MACE-MPA-0 (machine-learned potential) predicts that TiBrCl3 (P1) (remark: doubtful: it includes the strain energy of another functional's geometry) has an enthalpy of formation of -1.58 eV atom⁻¹.
PBEsol gives a (001)-oriented surface of manganese (Mn) (Fm-3m) (10.5-Å-thick slab) (remark: doubtful) a density of electronic states g(E) within roughly 0.2 eV on either side of the Fermi level of 1.704 states/eV per atom.
PBE+D3(BJ) gives a 2D sheet of BiSb3S3Te3 (Cm) (2L) an average nearest-neighbor distance of 2.689 Å, a distance between the outermost atomic planes of 16.69 Å and a mean spacing of neighbouring layers of 9.372 Å.
AM05 predicts that a neutral selenium-on-sulfur antisite defect (Se_S) in a sheet of ordered GaSe0.5S0.5 (48-atom supercell) has a VBM depth below vacuum of 5.36 eV.
r2SCAN gives antimony on the germanium site (Sb_Ge) in ordered Ge0.5Si0.5O2 (Cmmm) (1 in every 4 substituted) a ΔE_sub of 3.96 eV.
PBEsol predicts that cesium on the potassium site (Cs_K) in K-Bi compound KBi2 (Fd-3m) (1 in every 8 substituted) has a lattice parameter a of 9.419 Å, a ⟨d⟩ from the doped site to its 16 NNs of 3.969 Å and a relative change in volume per atom of 0.857 %.
As measured, SrMgF4 (P21) has a volume of 13.31 Å³/atom (298 K, diffraction). PBE+D3(BJ) predicts that SrMgF4 (P4/mmm) has a volume per atom of 13.5 Å³ per atom.
GLLB-SC predicts that a 2D sheet of alpha-zirconium nitride bromide (2L) has a reciprocal of the direction-averaged inverse hole effective mass of 0.584 m_0.
PBEsol gives the (010) surface of FeCoNi (Imm2) (5.3 Å film) a surface energy of 2.80 J m-2.
r2SCAN predicts that a (110)-oriented surface of TiMoGe2Si2 (F222) (8.4-Å-thick slab) has a WF of 4.30 eV.
SevenNet-0 (machine-learned potential) gives HfTaRu2O8 (hafnium tantalum ruthenium oxide) (C2/m) a volume per atom of 11.7 Å³ per atom.
PET-OMAD-S (machine-learned potential) predicts that PbGeSSe (Pmn21) has a volume per atom of 24.1 Å³ per atom.
PBEsol gives a neutral S vacancy (next to 4 Cd) in Cd2Zn2S3Se (P3m1) (32-atom cell, from the pure elements) an E_form of 2.66 eV.
vdW-DF-cx predicts that ordered Ba1.5Sr0.5Bi (Immm) has a density of electronic states g(E) within roughly 0.2 eV on either side of the Fermi level of 0.478 states/eV per atom.
Measurements on In5P2As3 (alloy, F-43m) find a band gap of 0.79 eV (film, 77 K, photoluminescence). PBE gives the (11-20) surface of In5P2As3 (R3m) (8.6 Å film) a computed E_gap of 0.94 eV.
rev-vdW-DF2 gives neutral hydrogen at an interstitial site (H_i) in TaMoSe4 (tantalum molybdenum selenide) (P-6m2) (24-atom supercell) a maximum displacement of a host atom from its unrelaxed position of 0.048 Å.
PBEsol gives a (100)-oriented surface of BaSrZr2O6 (barium strontium zirconium oxide) (I-42m) (8.7-Å-thick slab) a VBM depth below vacuum of 5.82 eV.
HSEsol predicts that a (11-20)-oriented surface of MgZn2S3 (magnesium zinc sulfide) (R3m) (7.7-Å-thick slab) has a CBM depth below vacuum of 3.02 eV.
PW91 predicts that SnGeSi8C10 (C222) (remark: doubtful: it includes the strain energy of another functional's geometry) has an enthalpy of formation of -0.05 eV atom⁻¹.
AM05 gives β-BaZn2As2 (remark: doubtful) a density of electronic states g(E) within roughly 0.2 eV on either side of the Fermi level of 0.048 states/eV per atom.
PBE gives titanium on the iron site (Ti_Fe) (site 1 of 2) in BiFe2AlO6 (bismuth iron aluminum oxide) (R3) (1 in every 8 substituted) a ΔE_sub of -4.85 eV.
WC gives As substituting for Zn in Mg2ZnSSe2 (I-4m2) (20% As) a total spin magnetic moment of the cell of 1 Bohr magnetons and a largest local magnetic moment (spin contribution) of 0.545 Bohr magnetons.
PBEsol predicts that a (100)-oriented surface of W3Ge2Si4 (C2/m) (6.0-Å-thick slab) has an average nearest-neighbor distance of 2.425 Å, a slab thickness d between the centres of the outermost atoms of 5.378 Å and a smallest interatomic separation of 2.326 Å.
PET-MAD-S 1.6 (machine-learned potential) gives a (11-20)-oriented surface of TiSiC2 (R3m) (4.8-Å-thick slab) a surface energy of 2.17 J m-2.